Formula; Space group; System; Method; Remark; Result; experiment
FePt3; P4/mmm; at 4.5 GPa; r2SCAN; -; calculated bandgap 0.00 eV; -
Sc3InAl2N6; Cm; +1.5% biaxial strain in the (001) plane; PBEsol; doubtful; ε(0) 42.9; -
GaBNP; R3m; -; PBE+D3(BJ); without LO-TO splitting; maximum zone-center phonon frequency (no LO-TO splitting) 904 1/cm; -
Pb3STe2; I4/mmm; -; PBE; -; average electron effective mass 0.17 m_0; -
CsCl-type RhIn; -; -; r2SCAN; -; bulk elastic modulus 172 GPa; -
LiMnAs2O7; C2; -; r2SCAN; -; net spin moment 0.00 Bohr magnetons per atom; -
FePtNi6; P4/mmm; -; PBEsol; doubtful; mean density of states in a window of roughly ±0.2 eV centred on EF 1.208 states/eV per atom; -
GeMo2SnTe6; R3; -1.5% biaxial strain in the (0001) plane, other dimensions held; rev-vdW-DF2; -; "mean density of states in a window of roughly ±0.2 eV centred on EF 0.483 states/eV per atom; DOS spin polarization near EF 65.77 %; maximum atom-resolved spin moment 1.857 μ_B; elastic strain energy 4.714 meV/atom; average in-plane stress (tensile positive) -1.736 GPa"; -
ordered W0.5Mo0.5N; Pmm2; -3.6% uniaxial strain along [001], other dimensions held; PBEsol; -; "mean nearest-neighbour (NN) spacing 2.140 Å; minimum distance from W to its nearest neighbors 2.121 Å; distance from tungsten to the furthest atom in its first coordination sphere 2.162 Å"; -
TaNbN2; Pmm2; +1% biaxial strain in the (010) plane; PBE; doubtful; mean density of states in a window of roughly ±0.2 eV centred on EF 0.055 states/eV per atom; -
CdZnTe2; P3m1; -3% uniaxial strain along [11-20]; PBE; -; atomic volume 32.4 Å^3/atom; -
ScInAlN3; Imm2; -1% uniaxial strain along [100]; PBE; -; "elastic strain energy 1.333 meV/atom; tension-positive uniaxial stress -3.723 GPa"; -
In2GaAlO6; Cm; -; PBE; -; average electron effective mass 0.22 m_0; -
SnZrSe2Te2; -; freestanding sheet; PBE; doubtful; WF 5.51 eV; -
ordered Ga0.5Al0.5Sb; P3m1; -; PBEsol; -; elastic-constant Debye temperature TD 264.7 K; -
Sn4Ge7Si; P3m1; +1.6% biaxial strain in the (0001) plane; LDA; doubtful; elastic strain energy 5.241 meV/atom; -
VAsO5; P-1; +1% biaxial strain in the (001) plane; PBE+D3(BJ); -; "unit-cell edge length a 5.972 Å; cell parameter along the b axis 6.404 Å; lattice parameter c 6.586 Å; ρ_calc 3.191 g/cm3; mean nearest-neighbour (NN) spacing 1.678 Å; minimum distance from V to its nearest neighbors 1.562 Å"; -
In3Al2BN6; P31m; -; PBE; -; "unit-cell edge length a 5.624 Å; lattice parameter c 5.389 Å; ρ_calc 5.548 g/cm3; mean nearest-neighbour (NN) spacing 1.830 Å; minimum distance from Al to its nearest neighbors 1.849 Å; distance from aluminum to the furthest atom in its first coordination sphere 2.056 Å"; -
Sr3Ru2O5Br2; I4/mmm; -1.5% biaxial strain in the (001) plane; PBEsol; -; atomic volume 16.9 Å^3/atom; -
ordered AlAs0.75P0.25; P-43m; -; GFN1-xTB (tight binding); -; bulk elastic modulus 68 GPa; -
Sr2ZnSn3O9; P4/mmm; at 4.5 GPa; rigid-ion Morse (force field); -; atomic volume 12.9 Å^3/atom; -
Y4Bi2NbSbS14; C2/m; -; SevenNet-0 (machine-learned potential); -; formation energy from the elements -1.06 eV atom⁻¹; -
Cd4SiS6; Cc; -; PBE; -; calculated min. direct gap 1.531 eV; band gap 2.75 eV (monoclinic)
Ag2CdPb; Fm-3m; on the lattice of Li2CdPb; PBEsol; -; "mean density of states in a window of roughly ±0.2 eV centred on EF 0.306 states/eV per atom; mean carrier speed at the Fermi energy 11.45 10⁵ m/s; elastic stiffness c11 108.1 GPa; elastic stiffness c12 114.4 GPa; elastic stiffness c44 20.81 GPa"; -
Ti2ZrS6; P-3m1; -; MACE-MPA-0+D3(BJ) (machine-learned potential); without LO-TO splitting; maximum zone-center phonon frequency (no LO-TO splitting) 354 1/cm; -
In2GaTe4; P3m1; -; LDA; -; mean density of states in a window of roughly ±0.2 eV centred on EF 0.452 states/eV per atom; -
B1 InSb; -; -; LDA; -; atomic volume 27.0 Å^3/atom; InSb (F-43m): volume 33.98 Å³/atom (diffraction)
Fe3Co2Ni; Cmmm; -; PET-OMat-S (machine-learned potential); -; bulk elastic modulus 171 GPa; -
Cs2LiVS4; Fddd; -1.2% uniaxial strain along [010]; LDA; -; average electron effective mass 1.33 m_0; -
InAlPAs; R3m; +2% biaxial strain in the (0001) plane, other dimensions held; GFN1-xTB (tight binding); -; "elastic strain energy 8.181 meV/atom; average in-plane stress (tensile positive) 2.655 GPa"; -
Rh3Si2; P-3m1; -1.5% biaxial strain in the (10-10) plane; PBEsol; -; "lattice parameter c 4.995 Å; ρ_calc 8.900 g/cm3; mean nearest-neighbour (NN) spacing 2.388 Å; minimum distance from Rh to its nearest neighbors 2.367 Å; distance from rhodium to the furthest atom in its first coordination sphere 2.875 Å; strain along the (10-10) plane normal 1.547 %"; -
Co2Ge; Pnma; -2.25% uniaxial strain along [100]; r2SCAN+rVV10; -; net spin moment 0.58 Bohr magnetons per atom; -